revTPSS gives CdZn5 in P-6m2 a D(E) averaged from about 0.4 eV below to about 0.4 eV above EF of 0.271 states/eV per atom. DFT-PBE gives V_Si⁰ (next to 2 Cr, 3 Mo and 5 Si) in Cr₂MoSi₆ in C222 (36-atom cell) (remark: doubtful: the moment doesn't fit the electron count, so bands are partly filled on this k-mesh) a theoretical E_LUMO − E_HOMO of 0.000 eV. HSE06@PBE predicts that an ultrathin sheet of GaSe (gallium selenide) in P6̄m2 (4 layers) has a theoretical Eg^dir of 1.826 eV. When bulk GaSe (2H epsilon layered hexagonal, P-6m2) is measured, the smallest direct gap is 2.02 eV (300 K, optical absorption). vdW-DF-cx gives W_V in VGaC₂ in R3m (1 in 7) (remark: doubtful: it includes the strain energy of another functional's geometry) a substitution energy E_sub of 0.45 eV. DFT-PBEsol predicts that Nb_Cr in NiCrO₄ (nickel chromate) in Cmcm (16.7% Nb) has a total spin magnetic moment of the cell of 10.95 Bohr magnetons and a maximum site-projected spin moment of 1.353 Bohr magnetons. PBE+D3(BJ) predicts that a sheet of HfSSe in P-3m1 (2 layers) has a mean nearest-neighbour distance of 2.582 angstrom, a distance between the outermost atomic planes of 8.988 angstrom and a mean interlayer distance of 5.954 angstrom. rev-vdW-DF2 gives an ultrathin sheet of Sb₄SeTe₅ in C2/m (1 layer) an E_form of -0.09 eV/atom. LAK gives TiV2H4 in I41/a a D(E) averaged from about 0.4 eV below to about 0.4 eV above EF of 0.468 states/eV per atom. HSE06@PBE gives a (112̄0) slab of CuPt-ordered AlGaAs₂ (8.1 Å film) an electron affinity (EA) of 3.78 eV. DFT-PBE predicts that the (001) surface of YGaO3 in C2/m (12.0 Å film) (remark: doubtful: it includes the strain energy of another functional's geometry) has a surface energy γ of 1.37 J m-2. DFT (LDA) predicts that a (110) slab of Sr₂SeS in P4/mmm (15.5 Å film) (remark: doubtful: it includes the strain energy of another functional's geometry) has a surface energy γ of 0.55 J m-2. DFT-PBEsol gives a (100) slab of Co₂MoVSi₂ in Pmn2₁ (5.3 Å film) a work function Φ of 4.82 eV. DFT-PBEsol gives Nb₂Y₅LaO₁₄ in C2/m (remark: doubtful) an electron effective mass m* of 1.69 m0. DFT-PBEsol gives the (010) surface of TaMo3N4 in C2/m (5.7 Å film) a surface energy γ of 2.64 J m-2. PBE0@PBE predicts that CdPbTe₂ in R3m has a theoretical band gap of 1.33 eV. SevenNet-0 (machine-learned potential) predicts that W2Cr5 in C2/m has a Voigt–Reuss–Hill shear modulus of 24.67 GPa, a Hill Young's modulus EH of 71.35 GPa, a Poisson's ratio (Voigt–Reuss–Hill average) of 0.446, a vL (polycrystal) of 4.709 km s⁻¹, an isotropic aggregate VS of 1.471 km s⁻¹ and a θD from elastic constants of 211.8 K.